Calculated properties

## lithium trisilicate [Pbcm, No. 57]
r²SCAN results
volume: 11.9 Å³ per atom
experimental value: volume = 11.95 Å³/atom (298 K, diffraction)

## Ti3Ir [Immm, No. 71]
PBEsol results
volume: 15.2 Å³ per atom
experimental value: Ti3Ir (Pm-3n): volume = 15.71 Å³/atom (diffraction)

## ramsdellite TiO2 [Pnma], +2.4% uniaxial strain along [001]
GFN1-xTB (tight binding) results
volume: 10.0 Å³ per atom
experimental value: unstrained TiO2 (Pnma): volume = 11.43 Å³/atom (diffraction)

## V2Pd [Cmmm, No. 65]
PBEsol results
volume: 13.5 Å³ per atom

## HfTiMo2O10 [P-1, No. 2], +2.4% [001] uniaxial strain
HSE06 results
volume: 16.2 Å³ per atom

## Ti4MoSi3 [Cmmm, No. 65], pressure: 6 GPa
PBEsol results
volume: 14.0 Å³ per atom

## barium metatitanate [P63/mmc, No. 194]
PBEsol results
volume: 14.4 Å³ per atom
experimental value: BaTiO3 (R3m): volume = 12.84 Å³/atom (diffraction)

## Sn3SSe3Te2 [P3m1]
rev-vdW-DF2 results
volume: 27.5 Å³ per atom

## CsRbPtH4 [I-4m2, No. 119]
r²SCAN results
volume: 22.7 Å³ per atom

## FeTi2BiO6 [I4mm, No. 107]
PBEsol results
remark: doubtful
volume: 13.7 Å³ per atom

## Freon 13 [Cmc21, No. 36], pressure: 4 GPa
rVV10 results
volume: 12.7 Å³ per atom

## CuInSn6 [R-3, No. 148], -1.2% [1-100] uniaxial strain
LDA results
volume: 24.7 Å³ per atom

## Ag3Cl5 [C2/m, No. 12], +3% [010] uniaxial strain
r²SCAN results
volume: 24.8 Å³ per atom

## C5H4N2O3Te2 [P-1], at 2 GPa
r²SCAN+rVV10 results
volume: 11.8 Å³ per atom

## sulfur(VI) oxide [P21/c, No. 14]
rev-vdW-DF2 results
volume: 13.1 Å³ per atom
experimental value: volume = 13.78 Å³/atom (diffraction)

## Li2Se2BiPS2 [Pm, No. 6]
PBEsol results
volume: 21.6 Å³ per atom